{"formula": "stibnite antimony trisulfide", "sg": "Pnma", "case": "+0.75% uniaxial strain along [001]", "expt.": "Sb2S3 (Pnma): a = 11.311, b = 3.839, c = 11.223 Å (diffraction, on the paper's own axes); unstrained Sb2S3 (Pnma): density 4.61 g/cm³", "xc": "r2SCAN+D3(BJ)", "unit-cell edge length a [Å]": 11.41, "lattice parameter b [Å]": 3.829, "c-axis length [Å]": 11.24, "theoretical density [g/cm³]": 4.594, "avg. NN distance r_NN [Å]": 2.504, "shortest Sb–neighbor distance in the first coordination shell [Å]": 2.467}
{"formula": "monoclinic Mo6W", "sg": "C2/m", "case": "-0.8% biaxial strain in the (001) plane", "xc": "r2SCAN", "unit-cell edge length a [Å]": 17.99, "lattice parameter b [Å]": 4.428, "c-axis length [Å]": 2.758, "theoretical density [g/cm³]": 11.54, "avg. NN distance r_NN [Å]": 2.715, "shortest W–neighbor distance in the first coordination shell [Å]": 2.719}